First-principles data

## hexagonal Ba3Ti3O6(BO3)2 (P-62m)
HSE06 results
mean atomic volume: 12.7 A^3/atom
experimental value: volume = 13.03 Å³/atom (diffraction)

## hexagonal SrNi3Ge2 (0001) (P63/mmc), without spin polarization
r2SCAN results
surface energy σ: 1.19 J/m²

## monoclinic ordered CuGaSe0.5S1.5 (C2)
HSE06+D3 results
calculated band-gap energy: 2.13 eV
experimental value: CuGaSe0.5S1.5 (alloy, I-42d): band gap = 2.29 eV (experimental value quoted from Samanta)

## monoclinic double perovskite Sr2DyTaO6
HSE06 results
remark: 4f levels left out
calculated band-gap energy: 5.50 eV

## monoclinic Ag2MgGeS4 (Pc)
r2SCAN results
rigidity modulus: 16 GPa
modulus of elasticity: 45 GPa

## monoclinic Hf5O2 (001) (C2/c)
r2SCAN+rVV10 results
WF: 3.23 eV

## triclinic LiPrW2O8 (P-1)
r2SCAN results
mean atomic volume: 13.1 A^3/atom
experimental value: volume = 12.93 Å³/atom (diffraction)

## Gd2Mo3O12 (Pba2), (001) surface
r2SCAN results
surface energy σ: 0.57 J/m²

## trigonal ZnCoB4C16N16 (P-3m1)
r2SCAN+rVV10 results
mass per unit volume: 1.73 g/cc
signed distance to the hull of all other phases (positive above): 559 meV/atom
cohesion energy: 5.87 eV atom⁻¹

## C40 TaSi2 (P6422), (0001) surface
the study of adsorption in HSE06 (starting from r2SCAN's structures) results
E_ad of H using HSE06: -0.439 eV

## B3 CaS
TDDFT on the F centre (PBE0, in an embedded cluster) results
TDDFT ⟨E_abs⟩ of the F center: 2.40 eV
TDDFT transition energy of the lowest F-center sub-band: 2.40 eV
splitting of the F-center band components at the TD-DFT level: 0.00 eV

## orthorhombic ScWB3 (131) (Cmcm)
BEEF-vdW, on RPBE's structures results
adsorption energy ΔE_O calculated with the BEEF-vdW functional: -2.58 eV

## Ba3ScSb3 (R3c)
r2SCAN+rVV10 results
compression modulus: 32 GPa

## Ti2VO4 (Fdd2), (111) surface
r2SCAN+U+rVV10 results
surface energy σ: 1.78 J/m²

## tetragonal Al2MoO6 (211) (P42/mnm)
r2SCAN results
surface energy σ: 1.00 J/m²

## Na2PO3 (C2/m)
r2SCAN results
mass per unit volume: 2.67 g/cc
signed distance to the hull of all other phases (positive above): 32 meV/atom
cohesion energy: 4.62 eV atom⁻¹